Computed values

Task: estimate the revTPSS result for tetragonal ordered Cd0.5Zn0.5Te in P-4m2.
Answer: calculated band gap 1.08 eV

Task: estimate the rSCAN result for tetragonal Cs3CoBr5 in I4/mcm ((001)-plane biaxial strain: -1%).
Answer: calculated band gap 2.13 eV

Q: What does optB88-vdW give for C15 ZrZn2 in Fd-3m?
A: The calculated band gap is 0.00 eV.
Experiment gives ZrZn2 (Fd-3m) a band gap of 0 eV (a metal, no gap).

Q: What does MS2 give for Mn2SbPb in P-6m2 (+2% biaxial strain in the (0001) plane)?
A: The calculated band gap is 0.00 eV.